Calculated properties

Within DFT-PBE, AlHf4N3 (P6_3/mmc, no. 194) is found to have a density of 11.84 g/cm3, an average nearest-neighbor distance ⟨dNN⟩ of 2.334 Å, an a of 3.196 Å, a unit cell dimension c of 24.82 Å and an average distance from the Hf site to its first coordination shell of 2.259 Å.
TaMo2N3 (P63/mmc) was studied in DFT-PBEsol, where its density equals 11.39 g/cm3, its average nearest-neighbor distance ⟨dNN⟩ equals 2.176 Å, its a equals 2.857 Å and its unit cell dimension c equals 17.11 Å.
SnHfSrBaO6 (F-43m, no. 216) (uniaxially strained by +0.75% along [110]) was studied in DFT-PBEsol, where its density equals 7.386 g/cm3, its average nearest-neighbor distance ⟨dNN⟩ equals 2.221 Å, its shortest bond length from O to its first coordination sphere equals 2.049 Å, its maximum distance from O to its first-shell neighbors equals 2.061 Å and its average Poisson strain equals -0.191 %.
Within DFT-PBEsol, elpasolite InAgCs2Cl6 (+4.5% (001) biaxial strain) is found to have a density of 3.937 g/cm3, an average nearest-neighbor distance ⟨dNN⟩ of 2.745 Å, a shortest bond length from Cs to its first coordination sphere of 3.702 Å, a maximum distance from Cs to its first-shell neighbors of 3.837 Å and a (001) out-of-plane strain of -3.232 %.
Within DFT-r2SCAN, Ti2CaPbO6 (I-42m, no. 121) is found to have a density of 6.198 g/cm3, an average nearest-neighbor distance ⟨dNN⟩ of 2.079 Å, an a of 5.463 Å, a unit cell dimension c of 7.881 Å and an average Ti-site bond length (6 nearest neighbors) of 1.965 Å.
GaAlP2 (Pmm2) was studied in DFT-PBEsol, where its density equals 3.246 g/cm3 and its average nearest-neighbor distance ⟨dNN⟩ equals 2.361 Å.
Au2In2O3Te3 (C2, no. 5) was studied in DFT-PBEsol, where its density equals 8.204 g/cm3, its average nearest-neighbor distance ⟨dNN⟩ equals 2.311 Å, its a equals 14.28 Å, its cell parameter along the b axis equals 3.906 Å, its unit cell dimension c equals 10.38 Å and its cell angle beta (conventional cell) equals 132.5 °.
Within DFT-PBEsol, B3AsSb2 (I-4m2, no. 119) is found to have a density of 5.902 g/cm3, an average nearest-neighbor distance ⟨dNN⟩ of 2.183 Å, an a of 3.594 Å, a unit cell dimension c of 15.29 Å and an average B-site bond length (4 nearest neighbors) of 2.204 Å.
TiAl2BaO6 (I-42m, no. 121) was studied in DFT-PBEsol, where its density equals 5.270 g/cm3, its average nearest-neighbor distance ⟨dNN⟩ equals 1.986 Å, its a equals 5.345 Å, its unit cell dimension c equals 7.392 Å and its average Ti-site bond length (4 nearest neighbors) equals 1.979 Å.
Within DFT-r2SCAN, Pt6TiSi2 (P-6) is found to have a density of 15.68 g/cm3, an average nearest-neighbor distance ⟨dNN⟩ of 2.489 Å, an a of 6.678 Å, a unit cell dimension c of 3.494 Å and an average Ti-site bond length (3 nearest neighbors) of 2.491 Å.
GaInNAs (I2_12_12_1, no. 24) was studied in DFT-PBE, where its density equals 5.848 g/cm3, its average nearest-neighbor distance ⟨dNN⟩ equals 2.210 Å, its a equals 5.374 Å, its cell parameter along the b axis equals 5.423 Å, its unit cell dimension c equals 10.66 Å and its average N-site bond length (4 nearest neighbors) equals 2.187 Å.
Within DFT-PBE, Cr5HfCN5 (P3m1, no. 156) (remark: doubtful) is found to have a density of 8.191 g/cm3, an average nearest-neighbor distance ⟨dNN⟩ of 2.045 Å, an a of 2.771 Å, a unit cell dimension c of 15.88 Å and an average Cr-site bond length (6 nearest neighbors) of 2.041 Å.
Within DFT-PBEsol, NiNaCsF6 (F-43m, no. 216) is found to have a density of 3.638 g/cm3, an average nearest-neighbor distance ⟨dNN⟩ of 2.057 Å, an a of 8.434 Å and an average Na-site bond length (12 nearest neighbors) of 2.999 Å.
Within DFT-PBEsol, NbCrCN (R3m, no. 160) is found to have a density of 7.299 g/cm3, an average nearest-neighbor distance ⟨dNN⟩ of 2.082 Å, an a of 3.058 Å, a unit cell dimension c of 14.40 Å and an average Cr-site bond length (6 nearest neighbors) of 2.099 Å.
AuNb3 (Pm-3n, no. 223) was studied in DFT-PBE, where its density equals 11.03 g/cm3, its average nearest-neighbor distance ⟨dNN⟩ equals 2.694 Å, its a equals 5.233 Å and its average Au-site bond length (12 nearest neighbors) equals 2.925 Å. Measurements on AuNb3 (Pm-3n) find a = 5.21 Å (A15).
Within r2SCAN+D3(BJ), AlB3N3As (Pmm2, no. 25) is found to have a density of 3.071 g/cm3, an average nearest-neighbor distance ⟨dNN⟩ of 1.554 Å, an a of 2.830 Å, a cell parameter along the b axis of 6.635 Å, a unit cell dimension c of 5.078 Å and an average As-site bond length (3 nearest neighbors) of 1.853 Å.
Pt8GeSi7 (Cm, no. 8) was studied in DFT-PBEsol, where its density equals 12.62 g/cm3, its average nearest-neighbor distance ⟨dNN⟩ equals 2.425 Å, its a equals 11.87 Å, its cell parameter along the b axis equals 7.249 Å, its unit cell dimension c equals 5.597 Å and its cell angle beta (conventional cell) equals 90.09 °.
Within DFT-PBEsol, WN (P6_3mc, no. 186) (starting from the wurtzite structure) is found to have a density of 14.23 g/cm3, an average nearest-neighbor distance ⟨dNN⟩ of 1.986 Å, an a of 2.887 Å, a unit cell dimension c of 6.398 Å and a shortest interatomic distance involving W of 1.986 Å. Experiment gives WN (hexagonal, P-6m2) a density of 15940 kg/m³.
Tc4MgO8 (R-3m, no. 166) was studied in DFT-PBEsol, where its density equals 6.397 g/cm3, its average nearest-neighbor distance ⟨dNN⟩ equals 2.044 Å, its a equals 5.420 Å, its unit cell dimension c equals 16.65 Å and its average Tc-site bond length (6 nearest neighbors) equals 2.047 Å.
Within DFT-PBEsol, MoTaC2 (P4/mmm, no. 123) is found to have a density of 11.84 g/cm3, an average nearest-neighbor distance ⟨dNN⟩ of 2.188 Å, an a of 3.095 Å, a unit cell dimension c of 4.404 Å and an average Mo-site bond length (6 nearest neighbors) of 2.193 Å.
GaAg2Tb (Fm-3m, no. 225) (uniaxially strained by -2.4% along [001]) was studied in DFT-PBEsol, where its density equals 9.662 g/cm3, its average nearest-neighbor distance ⟨dNN⟩ equals 2.917 Å, its shortest bond length from Ga to its first coordination sphere equals 2.917 Å, its maximum distance from Ga to its first-shell neighbors equals 2.917 Å and its average Poisson strain equals 1.112 %.
ZnHgSe2 (P3m1, no. 156) (P3m1 ordered phase, 38% dissimilar pairs) was studied in DFT-r2SCAN, where its density equals 6.752 g/cm3, its average nearest-neighbor distance ⟨dNN⟩ equals 2.522 Å, its a equals 4.169 Å and its unit cell dimension c equals 27.70 Å.
CsCl-type AlSc was studied in DFT-PBEsol, where its density equals 3.196 g/cm3, its average nearest-neighbor distance ⟨dNN⟩ equals 2.896 Å, its a equals 3.344 Å and its average Al-site bond length (8 nearest neighbors) equals 2.896 Å. In the lab, it shows a = 3.388 Å.
AlTiLu2O6 (Fm-3m, no. 225) was studied in DFT-PBEsol, where its density equals 8.233 g/cm3, its average nearest-neighbor distance ⟨dNN⟩ equals 1.999 Å, its a equals 7.490 Å and its average Lu-site bond length (12 nearest neighbors) equals 2.648 Å.
Within DFT-PBEsol, hexagonal AlYO3 is found to have a density of 4.665 g/cm3, an average nearest-neighbor distance ⟨dNN⟩ of 1.931 Å, an a of 3.444 Å, a unit cell dimension c of 11.36 Å and an average Al-site bond length (5 nearest neighbors) of 1.916 Å. In experiments on AlYO3 (P63/mmc), a = 3.678, c = 10.52 Å (hexagonal). In experiments on AlYO3 (Pnma), the density is 5.37 g/cm³ (298 K, Ce-activated).
Within PBE+D3(BJ), ReSnS2Se2 (P3m1, no. 156) is found to have a density of 7.044 g/cm3, an average nearest-neighbor distance ⟨dNN⟩ of 2.558 Å, an a of 3.474 Å, a unit cell dimension c of 23.78 Å and an average Sn-site bond length (6 nearest neighbors) of 2.680 Å.
Within DFT-PBE, B3NAs2 (P3m1, no. 156) is found to have a density of 4.779 g/cm3, an average nearest-neighbor distance ⟨dNN⟩ of 1.842 Å, an a of 3.172 Å, a unit cell dimension c of 15.66 Å and an average As-site bond length (4 nearest neighbors) of 2.016 Å.
HfS2 (P4_2/nmc, no. 137) was studied in DFT-PBE, where its density equals 6.567 g/cm3, its average nearest-neighbor distance ⟨dNN⟩ equals 2.528 Å, its a equals 4.374 Å, its unit cell dimension c equals 6.412 Å and its average S-site bond length (2 nearest neighbors) equals 2.528 Å. Experiment gives HfS2 (P-3m1) a density of 6.03 g/cm³.
Zn3Au (Pm-3m, no. 221) was studied in DFT-PBE, where its density equals 10.51 g/cm3, its average nearest-neighbor distance ⟨dNN⟩ equals 2.801 Å, its a equals 3.961 Å and its average Zn-site bond length (12 nearest neighbors) equals 2.801 Å.
Pb2SiN4 (I-42d, no. 122) was studied in DFT-PBEsol, where its density equals 8.523 g/cm3, its average nearest-neighbor distance ⟨dNN⟩ equals 1.881 Å, its a equals 7.451 Å, its unit cell dimension c equals 6.998 Å and its average Pb-site bond length (4 nearest neighbors) equals 2.194 Å.
Al2In4Sb2PN3 (Pm, no. 6) was studied in DFT-PBEsol, where its density equals 5.645 g/cm3, its average nearest-neighbor distance ⟨dNN⟩ equals 2.228 Å, its a equals 6.207 Å, its cell parameter along the b axis equals 3.405 Å, its unit cell dimension c equals 11.69 Å and its cell angle beta (conventional cell) equals 98.77 °.
InScO3 (P3m1) was studied in DFT-PBEsol, where its density equals 5.892 g/cm3, its average nearest-neighbor distance ⟨dNN⟩ equals 2.115 Å, its a equals 3.371 Å, its unit cell dimension c equals 5.950 Å and its average In-site bond length (7 nearest neighbors) equals 2.298 Å.